Calculated properties

With PBE0, we obtain for RbAuH2S2 [Pm] a calculated band gap of 2.84 eV. With WC, we obtain for Rb2Li2SeTe [P4mm] a calculated band gap of 2.14 eV. Calculations on Cu2Al4AsPSe4 [C222] with DFT-PBEsol yield a calculated band gap of 0.77 eV. With HISS, we obtain for Hf1 O6 Si1 Zn2 [R3] a calculated band gap of 6.56 eV. Calculations on zinc thiogallate [P-3m1] with B1WC yield a calculated band gap of 1.72 eV. With DFT-HSE06, we obtain for Ge7 S2 Se1 Te4 [R3m] a calculated band gap of 0.44 eV. With DFT-HSE06, we obtain for Ge4 S3 Te1 [C2/m] a calculated band gap of 0.48 eV. With r²SCAN+rVV10, we obtain for Y5Rh2O12 [C2/m] a calculated band gap of 0.00 eV. Calculations on Al8 Co1 Cu4 Rh3 [Imm2] (+1.5% biaxial strain parallel to (001)) with MS-B86bl yield a calculated band gap of 0.00 eV. Calculations on NbF5 [P4/n] (at 4.5 GPa) with DD-r²SCANH yield a calculated band gap of 9.53 eV. With rev-vdW-DF2, we obtain for Mo2 Re2 S7 Se1 [P3m1] (2 GPa) a calculated band gap of 0.00 eV. Calculations on Ga1 Ni2 Ti1 [P4/mmm] with PBEsol+DMFT yield a calculated band gap of 0.00 eV. With RS-DDH, we obtain for C6H6IP [P21/m] (1 GPa) a calculated band gap of 4.37 eV. With MS0, we obtain for Zr6C [P-31m] a calculated band gap of 0.00 eV. Calculations on Hf1 N8 Sn5 [R-3m] with AM05 yield a calculated band gap of 0.79 eV. Calculations on Al1 As7 Ga2 In5 P1 [Pm] (-1.5% biaxial strain parallel to (100)) with GW (G₀W₀@HSE06) yield a calculated band gap of 0.93 eV. With WC, we obtain for Ni2AuSn [P4/mmm] a calculated band gap of 0.00 eV. With DFT-HSE06, we obtain for Ga1 Sn3 [Pm-3m] a calculated band gap of 0.00 eV. With vdW-DF2, we obtain for SrAg6As2 [P4/mmm] (at 6 GPa) a calculated band gap of 0.00 eV. Calculations on Nb3 Se10 V1 [Pm] with DFT (LDA) yield a calculated band gap of 0.00 eV. Calculations on Ge2 Mo1 V2 [P4/mbm] ((110) in-plane biaxial strain of +2%, no out-of-plane cell relaxation) with HSEsol yield a calculated band gap of 0.00 eV. With SCAN0, we obtain for rhombohedral lanthanum gallate [R-3c] (1.5 GPa) a calculated band gap of 6.77 eV. Experiment gives LaGaO3 (Pnma) at ambient pressure a band gap of 4.4 eV. Calculations on C10H18Br2Sb4Te2Sn [P-1] with rVV10 yield a calculated band gap of 0.82 eV. With DFT-PBEsol, we obtain for Au4 Li2 Y1 [I4/mmm] a calculated band gap of 0.00 eV.